{"formula": "cubic SrHfF6", "sg": "Fm-3m", "xc": "DFT (LDA)", "theoretical band gap [eV]": 7.05}
{"formula": "tetragonal Mg2HgZnTe4", "sg": "I-42m", "xc": "r2SCAN+rVV10", "theoretical band gap [eV]": 1.42}
{"formula": "perovskite LaLuO3", "case": "+2% strain applied along the [100] axis", "xc": "DFT-HSE06", "theoretical band gap [eV]": 6.25, "measured": "LaLuO3 (Pnma): optical gap = 5.6 eV (at an unstated temperature, on a single crystal)"}
{"formula": "monoclinic Pb6S3SeTe2", "sg": "C2/m", "case": "+5.4% shear deformation between [010] and [100]", "xc": "mBEEF", "theoretical band gap [eV]": 0.68}
{"formula": "trigonal KLiBe2P2", "sg": "P-3m1", "xc": "DFT (LDA)", "theoretical band gap [eV]": 1.25}
{"formula": "trigonal Sn2SiC", "sg": "P3m1", "case": "-1% strain applied along the [0001] axis", "xc": "DFT-HSE06", "theoretical band gap [eV]": 0.00}
{"formula": "triclinic RbAsH", "sg": "P-1", "xc": "DFT-HSE06", "theoretical band gap [eV]": 0.93}
{"formula": "tetragonal TaVPt2", "sg": "P4/mmm", "xc": "PBEsol+DMFT", "theoretical band gap [eV]": 0.00}
{"formula": "rhombohedral In3Ga4P7", "sg": "R3m", "xc": "DFT-HSE06", "theoretical band gap [eV]": 1.64}
{"formula": "Y4Zr4PbSb3", "sg": "I4mm", "xc": "vdW-DF-C09", "theoretical band gap [eV]": 0.00}
{"formula": "tetragonal Cs2KMoBrF5", "sg": "I4mm", "case": "(001) plane strained biaxially by +3%", "xc": "GAM", "theoretical band gap [eV]": 1.96}
{"formula": "tetragonal AlB4N5", "sg": "I-4", "case": "at p = 8 GPa", "xc": "DD-RSH-CAM", "theoretical band gap [eV]": 6.16}
{"formula": "hexagonal Na2LiP", "sg": "P6_3/mmc", "xc": "vdW-DF3-opt1", "theoretical band gap [eV]": 0.86}
{"formula": "trigonal MgThBr6", "sg": "P-31m", "xc": "HSE06+D3(BJ)", "theoretical band gap [eV]": 4.59}
{"formula": "hexagonal MgPd2In3", "sg": "P6/mmm", "xc": "DFT-r2SCAN", "theoretical band gap [eV]": 0.00}
{"formula": "Ruddlesden-Popper Ba2SnO4", "sg": "I4/mmm", "case": "+1% strain applied along the [110] axis", "xc": "AM05", "theoretical band gap [eV]": 2.77}
{"formula": "monoclinic HfTaPt10", "sg": "C2/m", "case": "(001) plane strained biaxially by -3%", "xc": "DFT-PBEsol", "theoretical band gap [eV]": 0.00}
{"formula": "tetragonal Na2CuAsS4", "sg": "I-42m", "xc": "GW (G₀W₀@HSE06)", "theoretical band gap [eV]": 2.49}
{"formula": "tetragonal HfZrIn", "sg": "P4/nmm", "xc": "HSEsol", "theoretical band gap [eV]": 0.00}
{"formula": "Mo2Ga2C", "sg": "P63/mmc", "xc": "PBEsol+DMFT", "theoretical band gap [eV]": 0.00, "measured": "band gap = 0 eV (metallic, no gap)"}
{"formula": "In4Al2As3Sb3", "sg": "P3m1", "xc": "DFT-HSE06", "theoretical band gap [eV]": 0.00}
{"formula": "orthorhombic V5Ru", "sg": "Cmmm", "case": "(100)-plane biaxial strain: +1.5%, cell clamped out of plane", "xc": "optB88-vdW", "theoretical band gap [eV]": 0.00}
{"formula": "trigonal MgTlO6I", "sg": "P312", "case": "at p = 8 GPa", "xc": "DFT-HSE06", "theoretical band gap [eV]": 2.46}
{"formula": "orthorhombic Hg4ZnS4Te", "sg": "Imm2", "xc": "optB86b-vdW", "theoretical band gap [eV]": 0.00}